| Formula | Space group | Case | Theory | Volume [Å³/atom] | experiment |
|---|---|---|---|---|---|
| Ga2Ni3Mn | P-3m1, trigonal | (0001) in-plane biaxial strain of -1.5% | r2SCAN | 11.8 | - |
| In2Ga2AlN5 | R3m | - | CAM-B3LYP+SOC | 12.7 | - |
| IrRh3In4 | Im-3m | - | PET-OMAD-S (machine-learned potential) | 16.3 | - |
| beta-silicon nitride | - | - | PET-MAD-S 1.6 (machine-learned potential) | 10.4 | volume 10.42 Å³/atom (diffraction) |
| AuK2Br4 | P4/mmm, tetragonal | - | r2SCAN | 34.3 | - |
| ZrCa2O4 | Pbam, orthorhombic | - | r2SCAN | 13.2 | - |
| InScTe2 | C2/m, monoclinic | - | r2SCAN+SOC | 30.9 | - |
| BiCa2LiO | P4/mmm, tetragonal | - | rMS-RPBEl | 21.3 | - |
| Ga12Ru3Fe | Amm2, orthorhombic | - | PBEsol | 16.9 | - |
| Cd2Rb2H4ClF | I4/mmm, tetragonal | - | r2SCAN | 17.8 | - |
| Al6P2AsSb3 | P3m1, trigonal | - | MS1 | 25.5 | - |
| SnLi3 | Fm-3m, cubic | at 3 gigapascals | AM05 | 16.1 | - |
| Ag4TeSe | P4mm, tetragonal | - | HSE06 | 28.6 | - |
| SrCa2Zn2P4 | C2/m | - | MACE-MPA-0 (machine-learned potential) | 21.7 | - |
| RuTi3 | P4/mmm, tetragonal | - | rVV10 | 16.0 | - |
| Al4Ir5RuMo2 | I4/mmm, tetragonal | - | HSE06 | 13.6 | - |
| MnRe3Ga4Si4 | I4mm | - | PBEsol | 13.2 | - |
| SrIrGe2 | R-3m | - | HSE12s | 21.1 | - |
| PbSnCd2Ge2P2As2 | P1, triclinic | - | HSE06 | 24.5 | - |
| L12 Pt3Mn | - | (110) in-plane biaxial strain of +0.8% | PET-OMat-S (machine-learned potential) | 15.2 | unstrained Pt3Mn (Pm-3m): volume 14.83 Å³/atom (diffraction) |
| Bi2CsF7 | Cmmm, orthorhombic | at 2.5 gigapascals | PBEsol | 18.6 | - |
| Mg2AgGaTe4 | I-42m | - | HISS | 32.0 | - |
| Ca3NBi | P6_3/mmc, hexagonal | - | r2SCAN | 24.9 | Ca3NBi (Pm-3m): volume 23.36 Å³/atom (diffraction) |
| PbCuAsO4 | P-1, triclinic | - | r2SCAN | 15.3 | - |